Computed values

In the lab, GaSe (P63/mmc) shows a = 3.755 Å (β (GaS type), β assignment uncertain) and a density of 5.03 g/cm³ (hexagonal). With HSE06+D3, we obtain for β-GaSe (space group P63/mmc) a length of lattice vector a of 3.762 Å, a lattice constant c of 16.35 Å, a crystal density of 4.930 g/cm^3, a nearest-neighbor distance averaged over all atoms of 2.454 Å, a shortest Ga nearest-neighbour distance of 2.449 Å and a distance from Ga to its farthest first-shell neighbor of 2.458 Å.
Calculations on FeGa2Al6 (space group P-62m, no. 189) with PET-OMat-S (machine-learned potential) yield a volume per atom of 16 Å³/atom.
Calculations on iodide of Millon's base (Hg2NI) with HSE yield an electron effective mass of 0.22 m_e.
With GGA-PBEsol, we obtain for Cs2CaMn2Te4 (space group C2/m) (+2.4% biaxial strain in the (010) plane) a net magnetization of 0.0 μB per atom.
When NaHg (Cmcm) is measured, the formation enthalpy is -43 kJ/mol (298 K). With PET-OMAD-S (machine-learned potential), we obtain for NaHg (space group Pm-3m, no. 221) a ΔHf of -0.2 eV atom⁻¹.
When Bi4Ti3O12 (phase not stated) at ambient pressure is measured, the refractive index is 2.6725 (at 589 nm). Calculations on Bi4Ti3O12 (space group I4/mmm) (at 2.5 GPa) with r²SCAN yield a photon energy at which the absorption coefficient reaches 10 μm⁻¹ of 3.582 eV, a reflectance (589 nm) of 22.41 %, a n(589 nm) of 2.798, an Im(ñ) at 589 nm of 0.000, a n(193 nm) of 2.570 and an Im(ñ) at 193 nm of 1.895.
Calculations on Cd2PbSiP4 (space group I-42m, no. 121) with GGA-PBEsol yield a volume per atom of 24 Å³/atom.
With LAK, we obtain for Sc4InC2Pb (space group P-6m2, no. 187) a calculated band-gap energy of 0.0 eV.
With r²SCAN, we obtain for FrLiHgSe2 (space group I-4m2, no. 119) a photon energy at which the absorption coefficient reaches 10 μm⁻¹ of 2.305 eV, a reflectance (589 nm) of 23.07 %, a n(589 nm) of 2.809, an Im(ñ) at 589 nm of 0.313, a n(193 nm) of 2.014 and an Im(ñ) at 193 nm of 1.453.
Calculations on Cs2Eu2AsSb (space group P4mm) with SevenNet-0 (machine-learned potential) (remark: doubtful: it relaxed to a cell whose proportions differ from the given one's by over 8%) yield a ΔHf of -0.8 eV atom⁻¹.
With PBEsol+DMFT, we obtain for Sr3Fe2O4Br2 (space group I4/mmm, no. 139) a calculated band-gap energy of 2.0 eV.
Calculations on CrCoPt6 (space group P4mm, no. 99) with PBEsol+DMFT yield a calculated band-gap energy of 0.0 eV.
Calculations on AgCuAl2Te4 (space group I-4, no. 82) with mBEEF yield a volume per atom of 29 Å³/atom.
With HSE, we obtain for La4NiPdN4 (space group Cmmm, no. 65) (+3.6% biaxial strain in the (001) plane) (remark: doubtful: the average over energy may be far from the value at the Fermi level itself, and can even change the other way) a DOS within ~0.2 eV of EF of 0.044 states/eV per atom.
Calculations on Ti4InSn (space group P-6m2) with DFT-LDA yield a DOS within ~0.2 eV of EF of 1.028 states/eV per atom.
As measured, Cu2GeSe3 (Cc) has a volume of 21.48 Å³/atom (293 K, diffraction). With PET-OMat-S (machine-learned potential), we obtain for Cu2GeSe3 (space group Cmc2_1, no. 36) a volume per atom of 22 Å³/atom.
With SG4, we obtain for C14H4O12 (space group P-1, no. 2) a calculated minimum direct band gap of 1.913 eV.
Calculations on stannite-type Cu2ZnGeTe4 (+3.38% shear strain between [001] and [100]) with PET-OMAD-S (machine-learned potential) yield a strain energy of 2.971 meV per atom and a shear stress of 1.041 GPa.
Calculations on MnSn6 (space group Cmcm) with r²SCAN yield a net magnetization of 0.5 μB per atom.
Calculations on Ti2NbSnS8 (space group P2/m, no. 10) (on the lattice of Hf2NbSnS8) with r²SCAN+D3(BJ) yield a nearest-neighbor distance averaged over all atoms of 2.464 Å and an average distance from the Ti site to its 6 nearest neighbors of 2.467 Å.
With GGA-PBEsol, we obtain for Mn5ZnGa4 (space group P4/mmm) (+2.4% biaxial strain in the (001) plane, other dimensions held) a DOS within ~0.2 eV of EF of 0.575 states/eV per atom, a degree of spin polarisation around EF of -37.99 %, a highest spin magnetic moment among all atomic sites of 2.671 Bohr magnetons and an average in-plane stress (σxx + σyy)/2 (tensile > 0) of 7.122 GPa.
With r²SCAN, we obtain for ordered Cd0.625Hg0.375S (space group P3m1, no. 156) (+1.6% biaxial strain in the (11-20) plane, other dimensions held) a calculated band-gap energy of 0.6 eV.
Calculations on TiCu5Au4 (space group C2/m, no. 12) with GGA-PBEsol yield a DOS within ~0.2 eV of EF of 0.387 states/eV per atom.
With r²SCAN, we obtain for Nb2Co3Zn2 (space group R-3m) (no spin) a volume per atom of 14 Å³/atom.
Calculations on CuSbTe2 (space group Cmmm, no. 65) with vdW-DF3-opt1 yield a ΔHf of 0.1 eV atom⁻¹.
Calculations on Hf3VFe4 (space group P4/mmm, no. 123) with GGA-PBEsol yield a volume per atom of 14 Å³/atom.
With optB86b-vdW, we obtain for Li7Mn5O12 (space group P2/m, no. 10) a DOS within ~0.4 eV of EF of 0.286 states/eV per atom, a degree of spin polarisation around EF of -98.61 % and a highest spin magnetic moment among all atomic sites of 2.330 Bohr magnetons.
Calculations on Hf2TiW3C2 (space group P3m1) (+1.5% biaxial strain in the (0001) plane) with GGA-PBEsol yield a volume per atom of 15 Å³/atom.
With HSE, we obtain for ordered Sn0.75Ge0.25O2 (space group Immm, no. 71) a photon energy at which the absorption coefficient reaches 10 μm⁻¹ of 5.137 eV, a reflectance (589 nm) of 9.574 %, a n(589 nm) of 1.896, an Im(ñ) at 589 nm of 0.000, a n(193 nm) of 2.101 and an Im(ñ) at 193 nm of 0.255.
With DD-PBE0, we obtain for Ba3SiS4O (space group R3m, no. 160) a calculated band-gap energy of 4.6 eV.
Calculations on Na4SrAs2 (space group R-3m, no. 166) with PET-MAD-S 1.6 (machine-learned potential) yield a C44 of 16.66 GPa, a Poisson's ratio (Voigt–Reuss–Hill average) of 0.236, a longitudinal acoustic velocity (polycrystalline average) of 4.145 km/s, an isotropic aggregate VS of 2.436 km/s and a θD from elastic constants of 273.5 K.
With r²SCAN, we obtain for WSi (space group P2_13, no. 198) (+1.5% uniaxial strain along [111]) a length of lattice vector a of 4.875 Å, a crystal density of 12.15 g/cm^3, a nearest-neighbor distance averaged over all atoms of 2.438 Å, a shortest Si nearest-neighbour distance of 2.430 Å, a distance from Si to its farthest first-shell neighbor of 3.044 Å and a mean transverse strain ε_trans of -0.376 %.